Calculated properties

r2SCAN+U gives monoclinic NiIn3V4O16 in C2/m, monoclinic a formation energy of -2.08 eV/atom.
r²SCAN predicts that rhombohedral silicon nitride in R-3, rhombohedral has a formation energy of -1.14 eV/atom. Experimentally, Si3N4 (P63) has a formation enthalpy of -828 kJ/mol (powder, 298.15 K, fluorine combustion calorimetry).
r²SCAN gives KNa13Ra7Ba14Hg7As14S14 in P3 a formation energy of -1.36 eV/atom.
r²SCAN gives rhombohedral La6IrO12 in R-3, rhombohedral a formation energy of -3.13 eV/atom.
r2SCAN+rVV10 predicts that tetragonal Ta7S2 in I4/mmm, tetragonal has a formation energy of -0.47 eV/atom.
HSE predicts that monoclinic LiAgZnGaAlS5 in P21, monoclinic has a formation energy of -1.01 eV/atom.
r²SCAN predicts that monoclinic uranyl divanadate in P21/c, monoclinic has a formation energy of -2.89 eV/atom.
r2SCAN+rVV10 gives KBa15Fe8S32 in Cm a formation energy of -1.57 eV/atom.